{"formula": "CaF2-type nickel disilicide", "case": "+1% biaxial strain in the (001) plane", "xc": "PET-MAD-S 1.6 (machine-learned potential)", "volume [Å³ per atom]": 13.0, "experiment": "unstrained NiSi2 (Fm-3m): volume 13.17 Å³/atom (diffraction)"}
{"formula": "copper diselenite", "sg": "C2/c", "case": "+0.75% biaxial strain in the (010) plane", "xc": "rev-vdW-DF2", "remark": "not the ground state", "volume [Å³ per atom]": 13.9, "experiment": "unstrained CuSe2O5 (C2/c): volume 13.97 Å³/atom (292 K, diffraction)"}